Computed values

r2SCAN run on (112̄0)-oriented rhombohedral In₂CO surface (#160), t_film = 5.5 Å finished: electron affinity = 4.8 eV
MACE-MPA-0 (machine-learned potential) run on Zr4C3N (Pm-3m), neutral Zr vacancy (next to 6 C), 32-atom cell, from the pure elements finished: formation energy = 7.8 eV
PBE+D3(BJ) run on rhombohedral PtTe (#166) finished: lattice constant a = 3.968 Å, lattice constant c = 19.65 Å [lab value: a = 3.953, c = 19.794 Å (single crystal, 200 K, single-crystal X-ray diffraction)]
LDA run on (112̄0)-oriented CuPt-ordered AlGaAs₂ surface (#160), t_film = 6.1 Å finished: ionization potential = 5.4 eV
SCAN run on trigonal Al₂LuY₃O₉ (#157) (remark: doubtful: it includes the strain energy of another functional's geometry) finished: energy of mixing from YLuO3 and YAlO3 in the P3m1 structure = -75.19 meV/atom
PBE+D3(BJ) run on monoclinic Sb₄Se₃Te₃ (#6) finished: calculated widest gap near the Fermi level = 0.285 eV, calculated gap between filled and empty levels = 0.285 eV [lab value: Sb2Se1.5Te1.5 (alloy): optical gap 0.09 eV (optical properties)]
HSE06@PBE run on (010)-oriented monoclinic BaSeS surface (#9), t_film = 4.9 Å finished: electron affinity = 3.2 eV
LDA run on (100)-oriented orthorhombic NiGe surface, t_film = 8.1 Å (remark: doubtful: it includes the strain energy of another functional's geometry) finished: surface energy = 2.2 J/m2
PBEsol run on rhombohedral PbSiC₂ (#160), neutral Si-on-Pb antisite defect, biaxially strained by -1% in the (0001) plane (ordered-cell indices), supercell of 28 atoms, chemical potentials of the pure elements (remark: doubtful: it includes the strain energy of another functional's geometry) finished: formation energy = -4.1 eV
PBEsol run on (112̄0)-oriented rhombohedral CdHgSTe surface (#160), t_film = 6.7 Å finished: electron affinity = 3.9 eV
r2SCAN run on AlHfZrNbO8 (I-4) finished: density = 6.796 g/cm³, mean distance to the nearest neighbour = 1.891 Å, lattice constant a = 4.937 Å, lattice constant c = 10.38 Å, mean distance from Zr to its 8 nearest neighbours = 2.211 Å, mean distance from Hf to its 8 nearest neighbours = 2.180 Å
PBE run on (110)-oriented zinc-blende CuCl surface (#216), t_film = 16.9 Å (remark: doubtful: it includes the strain energy of another functional's geometry) finished: surface energy = -0.3 J/m2
r2SCAN run on trigonal Be₂CaAs₂ (#164), neutral Ca interstitial, cell size N_atoms = 45 finished: largest shift of a host atom = 0.247 Å
PBE run on monoclinic Ni₆Fe (#12) finished: shortest distance between two atoms = 2.486 Å
r2SCAN run on monoclinic Ag₃KSe₂ (#12) finished: calculated band gap = 0.3 eV [lab value: optical gap 1.0 eV (roughly, an indirect gap, at an unstated temperature, by UV–vis spectroscopy)]
PBEsol run on rhombohedral Sn₂Au₇Cs₄ (#166), Li-for-Au substitution (6-fold site), 1 out of 14 finished: substitution energy = 0.0 eV
HSE06 run on GeSe, sheet finished: electron affinity = 3.2 eV
optB88-vdW run on theta-Al₂O₃ finished: calculated smallest direct gap = 4.783 eV [lab value: Al2O3 (α, corundum, R-3c): band gap 8.75 eV]
PBE run on (0001)-oriented ilmenite-type SnMgO₃ surface, t_film = 18.8 Å finished: ionization potential = 6.1 eV
PBE run on orthorhombic SnPb₃O₄ (#25), sheet, layer count 2 (remark: doubtful) finished: ionization potential = 4.7 eV
MACE-MPA-0 (machine-learned potential) run on tetragonal Pb₃SeTe₂ (#139) finished: volume = 34 Å³/atom
PBEsol+D3(BJ) run on In2GaP3 (P3m1), Zn substituting for Ga (site 1 of 2), 1 in 6 finished: calculated widest gap near the Fermi level = 0.517 eV, calculated gap between filled and empty levels = 0.000 eV
PBEsol run on rhombohedral GaNaO₂ (#166) finished: calculated widest gap near the Fermi level = 3.200 eV, calculated gap between filled and empty levels = 3.200 eV
MACE-MPA-0 (machine-learned potential) run on δ′-Ti₂N, neutral vacancy on the N sublattice, Ti-rich environment, 30 atoms per supercell finished: formation energy = 0.3 eV